Computed values

| Formula | Symmetry | Case | Functional | Remark | Result | measured |
|---|---|---|---|---|---|---|
| Na2PdTeSe | Cmc21 | - | r2SCAN | - | average volume per atom 24.8 A^3/atom | - |
| CsBrF | I4/mmm | - | r2SCAN+rVV10 | - | average volume per atom 29.8 A^3/atom | - |
| InGa₂AsP₂ | C2 | - | r2SCAN+rVV10 | - | enthalpy of formation -0.42 eV atom⁻¹ | - |
| AgSnBSe₄ | I4̄ | - | GW (G0W0@r2SCAN) | - | computed Eg 2.15 eV | - |
| MnP-type PtSi | - | - | r2SCAN | - | reflectivity at 58.4 nm (TDDFT) 17.1 %; reflectivity at 30.4 nm (TDDFT) 1.19 %; TD-DFT optical penetration depth δp at λ = 58.4 nm 8.7 nm; TD-DFT optical penetration depth δp at λ = 30.4 nm 16.0 nm | - |
| rhombohedral NaAsF₆ | - | gap: HSE06, wavelength: 589, thickness: 500 | an independent-particle absorption spectrum (r2SCAN, shifted to HSE06's gap) | on HSE06's gap | abs. coeff. (589 nm) 0.00 per μm; theoretical maximum solar cell efficiency for a film 500 nm thick 0.0 %; refractive index at 589 nm 1.37; 589 nm birefringence 0.000; Abbe no. 105.8 | - |
| KBaCo2O4 | I-4 | - | r2SCAN+U | - | highest magnetic moment on any atom 2.79 μ_B; saturation magnetization 0.10 T; energy gain of the FM state over the most stable alternative spin configuration -117 meV per magnetic atom | - |
| NiMnPo₂O₆ | R3 | - | r2SCAN+U | - | density ρ 7.88 g cm⁻³; energy above the lowest-energy combination of other phases 59 meV per atom | - |
| zinc-blende CdS | F4̄3m | - | HSE06 | - | enthalpy of formation -0.77 eV atom⁻¹ | formation enthalpy = -148 kJ/mol (give or take 0.022, at 298 K, by oxide melt solution calorimetry) |
| Y₂GeSbS₂ | P4̄m2 | - | PBEsol | - | computed Eg 0.00 eV | - |
| BaMg₃Al₂ | P6/mmm | - | PBEsol | - | net magnetization 0.00 μB per atom | - |
| Cs₂HfP₂ | Ibam | temperature: 300 | Boltzmann equation in PET-MAD, on a structure that the potential relaxed and DFT didn't | - | MLIP-BTE ⟨κ_lat⟩ at 300 K 0.93 W/(m K); lattice thermal conductivity (LTC) along the highest-LTC direction, MLFF-based BTE, 300 K 1.91 W/(m K); lattice contribution to the thermal conductivity at 300 K, minimized over direction (Boltzmann equation, ML interatomic potential) 0.33 W/(m K); max/min LTC anisotropy at 300 K (MLIP-BTE) 5.83; mean lattice contribution to the thermal conductivity at 300 K with all elements monoisotopic (Boltzmann equation, machine-learnt potential) 0.93 W/(m K); average phonon broadening relative to mode frequency at 300 K from the BTE with a machine-learning force field 3.4 % | - |